cubic sodium chlorate by RPBE → ε$_∞$ 2.19 [expt.: electronic permittivity 2.26 (square of refractive index, labelled sodium D line)]
V5Ge3 (I4/mcm) by OFR2 → volume 13.4 Å^3/atom [expt.: V5Ge3 (P63/mcm): volume 14.23 Å³/atom (diffraction)]
As1 K1 Se2 (Cc, no. 9) by r2SCAN meta-GGA → volume 32.0 Å^3/atom [expt.: As1 K1 Se2 (P1): volume 30.79 Å³/atom (diffraction)]
B2 TiFe by BLYP → single-crystal elastic constant C33 352 GPa, single-crystal elastic constant C44 62.8 GPa, single-crystal elastic constant C66 62.8 GPa [expt.: C44 74.9 GPa (B2 (CsCl type), ultrasonic resonance and velocity)]
CsCl-type LaMg by rev-vdW-DF2 → unit-cell parameter a 3.936 Å [expt.: a = 3.965 Å (diffraction)]
chalcopyrite copper iron sulfide by rVV10 → Fe spin magnetic moment m$_s$ 2.89 μ_B [expt.: ordered moment 3.85 μB (chalcopyrite, tetragonal, for Fe, powder neutron diffraction)]
Cd1 S4 Sc2 (Fd-3m, no. 227) by vdW-DF-cx → unit-cell parameter a 10.697 Å [expt.: a = 10.733 Å (spinel)]
RbBiGeS4 (P21/c) by BEEF-vdW → formation energy per atom -0.68 eV/atom
alpha-bismuth oxide (P2$_1$/c, no. 14) by revTPSS → unit-cell parameter a 5.894 Å, b-axis lattice constant 8.101 Å, length of lattice vector c 7.453 Å, crystallographic angle β 112.41 ° [expt.: a = 5.849, b = 8.164, c = 7.504 Å (alpha, monoclinic, 300 K, synchrotron powder XRD, on the paper's own axes)]
orthorhombic holmium cobaltite by optB88-vdW → formation energy per atom -2.62 eV/atom
Heusler Ni$_2$MnSn by MACE-MPA-0 (a learned potential that was trained on PBE), at its own relaxed structure and not DFT's → volume 13.9 Å^3/atom [expt.: volume 13.85 Å³/atom (diffraction)]
Gd1 H2 N1 O5 (P2$_1$, no. 4) by rev-vdW-DF2 → formation energy per atom -1.60 eV/atom
Ba4 Cl2 Ge3 S9 (P6$_3$, no. 173), lattice parameters and atomic positions from r2SCAN+rVV10 by CAM-B3LYP → calculated bandgap 6.59 eV [expt.: band gap 2.91 eV (hexagonal)]
orthorhombic Ruddlesden–Popper La4310 (Cmce, no. 64) by AM05 → Ni spin magnetic moment m$_s$ 0.00 μ_B
jalpaite (Ag$_3$CuS$_2$) by BEEF-vdW → volume 20.1 Å^3/atom [expt.: volume 18.41 Å³/atom (diffraction)]
Nb5Ga3 (I4/mcm) by r2SCAN meta-GGA → formation energy per atom -0.41 eV/atom [expt.: formation enthalpy -212 kJ/mol (powder, high-temperature direct synthesis calorimetry)]